DFT results

Crystal; Space group; Case; Method; Remark; Result; experiment
MgNi3Rh3P4; P-6m2; (10-11) surface; r2SCAN; on the MgRh side of (10−11), next to Rh; "r2SCAN E_act for surface dissociation of CH₄ (gas-phase initial state) 0.636 eV; r2SCAN activation energy for dissociation of adsorbed CH₄ 0.86 eV; E_TS(CH₄ dissociation, r²SCAN) 0.64 eV; DFT-r2SCAN energy of side-by-side CH₄ dissociation products 0.09 eV"; -
CaCu5-type Cu₅Sr; -; -; r2SCAN; -; total magnetic moment per atom 0.00 Bohr magnetons per atom; -
orthorhombic perovskite yttrium cobaltite; -; -; r2SCAN; -; bulk modulus B_0 220 GPa; -
double perovskite TaCrCa₂O₆; -; -; r2SCAN+U; -; volume 11.5 Å3/atom; -
double perovskite TiZnGd₂O₆; -; (010) slab; HSE06, as a correction to r2SCAN+U+rVV10; -; "HSE06 depth of the valence band maximum below the vacuum level 7.29 eV; E_vac − E_CBM (HSE06, most stable face) 2.50 eV"; -
silicon arsenide (SiAs); No. 164; -; HSE06; -; calculated VBM–CBM gap 1.05 eV; SiAs (C2/m): band gap = 1.45 eV (powder, diffuse reflectance)
wolframite-type ScNbO4; P2/c; (110) surface; r2SCAN; -; surface energy γ 1.24 J/m^2; -
AuCd₁₅Hg₁₆O₁₆Se₁₆; No. 1; -; r2SCAN; the magnetic order is undecided; "largest local moment 0.21 Bohr magnetons; J_s 0.01 T; energy of the lowest non-ferromagnetic order relative to the ferromagnetic state 0.0 meV per magnetic atom"; -
SnGe₂Sb₃; No. 12; -; optB86b-vdW; -; "crystallographic density D_x 5.82 g/cm^3; formation energy with respect to competing phases 68 meV per atom; N(E_F) 0.09 per eV per atom"; -
TiOF; P21/c; -; r2SCAN; -; formation energy per atom -3.39 eV atom⁻¹; -
zirconium iridium nitride (Zr₄Ir₂N); No. 227; -; r2SCAN; -; "E_surf for the lowest-energy termination of the most easily formed face 1.57 J/m^2; work function Φ for the most stable facet and termination 2.86 eV"; -
MnAl₃ intermetallic; No. 187; (101̄1) slab; r2SCAN; -; surface energy γ 1.34 J/m^2; -
Y2Cu2Cd; P4/mbm; (201) surface; r2SCAN; -; vacuum work function 3.47 eV; -
Os₂Ir intermetallic; No. 63; (010) slab; r2SCAN; -; surface energy γ 3.01 J/m^2; -
calcium indium selenide (CaIn₂Se₄); No. 66; (011) slab; r2SCAN+rVV10; -; surface energy γ 0.30 J/m^2; -
hafnium titanium arsenide (HfTiAs); No. 139; (112) slab; the study of adsorption in HSE06 (starting from r2SCAN's structures); -; "hybrid-DFT (HSE06) adsorption energy for *H -1.48 eV; hybrid-DFT (HSE06) adsorption energy for *N -2.70 eV; ΔΔE_ads(H − N) from HSE06 hybrid DFT 1.22 eV"; -
C40 niobium disilicide; -; (101̄0) slab; r2SCAN; -; vacuum work function 3.95 eV; NbSi2 (P6222): work function = 4.19 eV (298 K)
titanium selenide (Ti₅Se); No. 12; -; r2SCAN; -; "crystallographic density D_x 5.24 g/cm^3; formation energy with respect to competing phases 177 meV per atom; atomisation energy per atom 4.62 eV atom⁻¹; N(E_F) 0.81 per eV per atom"; -
Y2ZrN3; I4/mmm; -; r2SCAN; -; bulk modulus B_0 194 GPa; -
Y₅Ga₃ intermetallic; No. 15; spin-restricted; r2SCAN; -; "crystallographic density D_x 5.17 g/cm^3; atomisation energy per atom 4.24 eV atom⁻¹; N(E_F) 0.65 per eV per atom"; -
BiAsSe₃; No. 160; -; r2SCAN+D4; -; bulk modulus B_0 34 GPa; -
Ti4O; Pmmm; -; r2SCAN; -; volume 14.1 Å3/atom; -
niobium gallium carbide (Nb₄Ga₂C); No. 216; -; r2SCAN; -; bulk modulus B_0 205 GPa; -
scandium palladium germanide (Sc₂Pd₅Ge₃); No. 36; (131) slab; r2SCAN; -; surface energy γ 1.33 J/m^2; -
Ho3CoO6; Cmc21; -; HSE06; 4f levels left out; calculated direct gap E_g^dir 3.29 eV; -
Tm₂TeO₆; No. 136; -; HSE06; 4f moments left out; total magnetic moment per atom 0.00 Bohr magnetons per atom; -
TmTi₂Pd₉ intermetallic; No. 123; -; r2SCAN; -; "crystallographic density D_x 11.02 g/cm^3; formation energy with respect to competing phases -10 meV per atom; N(E_F) 0.14 per eV per atom"; -
magnesium zinc oxide (MgZn₄O₅); No. 156; thallium incorporated on the magnesium sublattice (TlMg); r2SCAN, against HSE06's band edges; -; "donor level below the CBM 0.39 eV; acceptor level above the VBM 2.58 eV; deepest defect level measured from the nearest band edge 0.39 eV"; -
potassium mercury tin telluride (K₂HgSnTe₄); No. 121; (100) slab; r2SCAN; -; surface energy γ 0.20 J/m^2; -
rhombohedral perovskite AlBiO₃; -; temperature: 300; r2SCAN; -; "κ_L along the highest-κ direction at 300 K (r2SCAN, BTE) 5.12 W m-1 K-1; isotropic average of the lattice thermal conductivity tensor at 300 K without isotopic disorder (phonon Boltzmann equation, r2SCAN meta-GGA) 4.82 W m-1 K-1; 4ph scattering rate Γ_4ph normalised by the total rate for heat-carrying modes at 300 K (BTE with r2SCAN force constants) 13.7 %; phonon mean free path at which the normalized cumulative κ_L reaches 0.5 (BTE with r2SCAN, T = 300 K) 40.1 nm; lattice thermal conductivity along the a axis at 300 K from the Boltzmann transport equation with r2SCAN 4.67 W m-1 K-1; lattice thermal cond. κ_latt ∥ b (T = 300 K, r2SCAN, Boltzmann eq.) 4.67 W m-1 K-1"; -
yttrium iron hydride (YFeH₄); No. 63; -; r2SCAN+rVV10; -; volume 8.1 Å3/atom; -
LiHfNi4; F-43m; -; r2SCAN+rVV10; -; volume 12.3 Å3/atom; -